DFT results

Al3 In3 P2 Sb4 (P3m1), neutral v_In (next to 3 P and 1 Sb), calculated in a cell of 36 atoms / DFT (PBE) (remark: doubtful) / total spin moment per cell 0.348 Bohr magnetons / highest spin magnetic moment among all atomic sites 0.030 Bohr magnetons
Al2 As3 In3 P2 (Cm), Cd_In (next to 1 As and 3 P), 1/9 substitution / DFT-LDA (remark: doubtful: it includes the strain energy of another functional's geometry) / substitution energy E_sub 0.77 eV
(1 1 0) CuAu-I-type NiMn surface, film 6.1 angstroms in thickness / MACE-MPA-0 (machine-learned potential) / surface energy 1.65 J/m2
Pb1 Sn1 Te2 (P4/mmm) / DFT (PBEsol) / Voigt–Reuss–Hill shear modulus 29.17 GPa / Hill Young's modulus EH 72.66 GPa / SnTe–PbTe mixing energy (Fm3̄m endmembers as reference) 6.983 meV/atom / Poisson's ratio (Voigt–Reuss–Hill average) 0.246 / aggregate compressional wave velocity VP 3.398 km/s / transverse sound velocity vt of the polycrystalline aggregate 1.973 km/s
Sr2Ca2SiGe (Pmn21) / DFT (PBEsol) / electron band mass 0.20 m₀
ScAl (R-3m), Cd substituting for Al, under +4.5% of biaxial strain in the (111) plane, 1 in 16 / DFT (PBEsol) / a 4.943 Å / lattice parameter c 5.776 Å / average distance from the impurity site to the 8 nearest atoms 3.008 Å / relative change in volume per atom 0.244 %
C4 Ge2 Si5 Sn1 (P3m1), neutral Si_Ge (3-fold site), 48-atom supercell, elemental reference states / SevenNet-l3i5 (machine-learned potential) (remark: doubtful: it relaxed to a cell whose proportions differ from the given one's by over 8%) / formation energy E_f -0.01 eV
(0 1 0) Pt2 S1 Te1 surface (P2₁/m), film 3.8 angstroms in thickness / DFT (PBEsol) / surface energy 0.72 J/m2
(0001) Te surface (P3₁21), film 8.0 angstroms in thickness / HSEsol / work function Φ 4.93 eV [measured: Te (A8, P3121): work function = 4.73 eV (thermionic)]
L10 CoPt (P4/mmm) / DFT (PBEsol) / magnetic moment 1.17 μB/atom [measured: net moment = 1.2 μB/atom]
(1 0 0) orthorhombic MnP surface (Pnma), film 10.4 angstroms in thickness / DFT (PBE) / density of electronic states g(E) within roughly 0.2 eV on either side of the Fermi level 0.639 states/eV per atom / spin polarization ratio near the Fermi energy -15.71 % / highest spin magnetic moment among all atomic sites 2.482 Bohr magnetons
Ta1 V2 (I4₁/amd), Hf_V, biaxial ε∥ = -1.5% on (001), 6.25% Hf / DFT (PBEsol) / a 4.908 Å / lattice parameter c 7.326 Å / average distance from the impurity site to the 6 nearest atoms 2.594 Å / relative change in volume per atom 1.497 %
(0 0 1) Bi2 In2 Ni3 surface (C2/m), film 10.5 angstroms in thickness / DFT (PBE) / work function Φ 3.88 eV
Sn2Si5Ge7 (Imm2), neutral Si-on-Sn antisite, 28-atom cell, from the pure elements / DFT (PBE) (remark: doubtful: it includes the strain energy of another functional's geometry) / formation energy E_f -0.33 eV
Br1 Ge2 P1 (Pmn2₁) / DFT-LDA / hole effective mass mh* harmonically averaged over directions 0.416 m₀
(1 0 0) tetragonal SrTiO₃ surface (I4/mcm), film 5.5 angstroms in thickness / rev-vdW-DF2 (remark: doubtful: it includes the strain energy of another functional's geometry) / surface energy 1.19 J/m2